lime (CaO), +2% biaxial strain in the (001) plane | PBEsol+D4 | softest optical mode frequency at q = 0 (negative if unstable): 230.7 cm⁻¹ | one-third of the trace of the high-frequency dielectric tensor: 3.847; vs experiment: unstrained CaO (Fm-3m): electronic permittivity = 3.27
NbS3TeW (No. 25) | vdW-DF-cx | mean density of states in a window of roughly ±0.4 eV centred on EF: 0.457 states/eV per atom
TiO2 (P3121) | PBE | mean atomic volume: 20 Å³ per atom; vs experiment: TiO2 (P42/mnm): volume = 10.41 Å³/atom (diffraction)
CaCu5-type Co5Y, -0.75% uniaxial strain along [0001] | PBEsol | mean transverse strain ε_trans: 0.243 %